First-principles data

Calculations on Cu₂CdHfSe₄ in P1 with DFT (LDA) (remark: doubtful: it includes the strain energy of another functional's geometry) yield a ΔHf of -0.46 eV per atom.

With DFT (LDA), we obtain for InAl₄PAs₄ in R3m a volume of 23.1 Å³/atom.

With r2SCAN+D3(BJ), we obtain for AsS in P6₃/mmc (at 4.5 GPa) a density of 5.096 g/cm³, a mean nearest-neighbour distance of 2.631 angstrom and a shortest As nearest-neighbor distance of 2.631 angstrom. In experiments on AsS (realgar, P21/c) at ambient pressure, the density is 3.591 g/cm³ (298 K, X-ray).

Calculations on NbRu₅Si₄ in P4/mmm with DFT-PBEsol yield a ΔHf of -0.64 eV per atom.

With r2SCAN+D3(BJ), we obtain for C16H4Cl4N4 in P-1 a conduction-band effective mass of 4.12 m₀.

Calculations on MnRu8Pt2Pd in Amm2 with MACE-MPA-0 (machine-learned potential) (remark: not the ground state) yield a K0 of 274 GPa.

With rSCAN, we obtain for RhSn₂ in Fm3̄m a volume of 21.4 Å³/atom. Experiment gives RhSn2 (I4/mcm) a volume of 19.25 Å³/atom (diffraction).

Calculations on KCd₂BO₃F₂ in R32 with DFT-PBEsol yield a conduction-band effective mass of 0.55 m₀.